Simulation summary

## rhombohedral AlCu (R-3m), -2% isotropic strain within the (0001) plane
optB88-vdW results
calculated band gap: 0.00 eV
experiment: unstrained AlCu (body-centered orthorhombic): band gap 0 eV (metallic, no gap)

## In4SeS3 (P-3m1), -1% biaxial strain in the (0001) plane
PBE+D3(BJ) results
mean electron effective mass: 0.13 m_e

## monoclinic GeSiO4 (C2), uniaxially strained by -1.2% along [100]
GGA-PBE results
calculated smallest direct gap: 4.010 eV

## orthorhombic MnFe2Co2 (Imm2), uniaxially strained by -2% along [100]
GGA-PBEsol results
remark: doubtful
lattice constant a: 2.385 Å
lattice constant b: 3.478 Å
lattice constant c: 12.11 Å
density: 9.408 g/cm³
mean distance to the nearest neighbour: 2.385 Å
shortest distance from Co to its first shell of neighbours: 2.385 Å

## rhombohedral Cs2CdSe2O6 (R-3m), -0.75% isotropic strain within the (10-10) plane
GGA-PBE results
remark: doubtful
hole mass (harmonic mean over directions): 2.333 m_e

## trigonal InGaAlAs3 (P3m1), under +5.4% shear between [0001] and [11-20]
GGA-PBEsol results
mean distance to the nearest neighbour: 2.477 Å
shortest distance from As to its first shell of neighbours: 2.447 Å
longest distance from As to its first shell of neighbours: 2.629 Å

## rhombohedral RbLaS2 (R-3m)
PET-OMat-S (machine-learned potential) results
lowest optical phonon at the zone centre (negative if imaginary): 62.71 cm⁻¹

## hexagonal WMo3S8 (P-6m2), +2% isotropic strain within the (0001) plane
PBE+D3(BJ) results
calculated smallest direct gap: 1.355 eV

## monoclinic Pt2Ni2GeSi3 (Pm)
GGA-PBE results
lattice constant a: 5.451 Å
lattice constant b: 3.502 Å
lattice constant c: 5.943 Å
density: 9.726 g/cm³
mean distance to the nearest neighbour: 2.350 Å
β of the conventional cell: 90.37 °

## HfTiN (Pmn21)
r²SCAN results
remark: doubtful: it includes the strain energy of another functional's geometry
formation energy: -1.41 eV/atom

## orthorhombic Co3Pd3In2Sn2 (Pmm2), lattice fixed to that of Co3Pd3In2Bi2
GGA-PBEsol results
net magnetic moment: 0.31 μB/atom

## tetragonal IrPt2CuAl2 (P-4m2)
MS2 results
remark: doubtful
density of states within about 0.2 eV of the Fermi level: 0.457 states/eV per atom

## InGaAlP3 (Cc)
PET-OMAD-S+D3(BJ) (machine-learned potential) results
bulk modulus: 80 GPa

## hexagonal BiI (bismuth(I) iodide) (P6_3/mmc)
PBE+D3(BJ) results
formation energy: 0.27 eV/atom
experiment: BiI (C2/m): formation enthalpy -13.33 kcal/mol, or -0.289 eV/atom (298 K)

## NaAlV3O8 (Cm)
r²SCAN results
net magnetic moment: 0.23 μB/atom

## GeS2 (P42/nmc)
r2SCAN+rVV10 results
remark: doubtful: it includes the strain energy of another functional's geometry
formation energy: -0.43 eV/atom
experiment: GeS2 (phase not stated): formation enthalpy -125.4 kJ/mol (298 K)

## Ba2HfPbO6 (P4/mmm)
HSE06@PBE results
calculated band gap: 1.80 eV

## tetragonal Li5MoNAs2 (P4/mmm)
r²SCAN results
elastic constant C33: 288.4 GPa
elastic constant C44: 57.11 GPa
Poisson's ratio (Hill average): 0.221
longitudinal speed of sound in a polycrystal: 6.025 km/s
transverse speed of sound in a polycrystal: 3.604 km/s
elastic Debye temperature: 498.6 K

## C15 NbCo2 (Fd-3m)
LDA (VWN) results
density of states within about 0.2 eV of the Fermi level: 1.664 states/eV per atom
largest spin moment on one atom: 0.000 μB

## Zn2SeS (P3m1), +2% uniaxial strain along [11-20]
GGA-PBEsol results
volume: 20.9 Å³/atom

## rhombohedral Ge7Si3 (R3m)
Tersoff (force field) results
bulk modulus: 82 GPa

## orthorhombic InAlN2 (Pmn2_1), external pressure of 1.5 GPa
MACE-MPA-0 (machine-learned potential) results
lowest optical phonon at the zone centre (negative if imaginary): 96.42 cm⁻¹

## rhombohedral Li4PCl (R-3m), -1% isotropic strain within the (0001) plane
GGA-PBEsol results
mean electron effective mass: 0.31 m_e

## tetragonal NaYAsBr (P4/mmm), (001) biaxial strain, ε_∥ = -3%, ε_⊥ = 0
optB88-vdW results
lowest optical phonon at the zone centre (negative if imaginary): 62.72 cm⁻¹

## hexagonal La7Ni3 (P6_3mc), under +4.5% shear between [11-20] and [0001]
optB88-vdW results
density of states within about 0.4 eV of the Fermi level: 1.087 states/eV per atom

## trigonal PbSiN2 (P3m1), -1% isotropic strain within the (0001) plane
PBE+D3(BJ) results
remark: doubtful
mean electron effective mass: 0.59 m_e

## HfZrGeSiO8 (I-4), -2.4% uniaxial strain along [001]
GGA-PBEsol results
lattice constant a: 4.816 Å
lattice constant c: 10.20 Å
density: 6.999 g/cm³
mean distance to the nearest neighbour: 1.786 Å
shortest distance from Zr to its first shell of neighbours: 2.115 Å
longest distance from Zr to its first shell of neighbours: 2.255 Å

## hexagonal Pd2CoNiGe2 (P-6m2)
revPBE results
density of states within about 0.2 eV of the Fermi level: 0.588 states/eV per atom

## orthorhombic WIn2B2 (Imm2)
MACE-MPA-0 (machine-learned potential) results
lowest optical phonon at the zone centre (negative if imaginary): 57.92 cm⁻¹

## trigonal ZrNb2V3N6 (P3m1), uniaxially strained by -1% along [0001]
GGA-PBE results
mean transverse strain: 0.226 %

## orthorhombic IrNiCuAl3 (Cmcm)
LDA results
volume: 12.7 Å³/atom

## tetragonal Pb2SeTe (P-4m2)
HSE06@PBE results
calculated smallest direct gap: 1.111 eV
experiment: PbSe0.5Te0.5 (alloy, Fm-3m): band gap 0.3 eV (300 K, optical gap)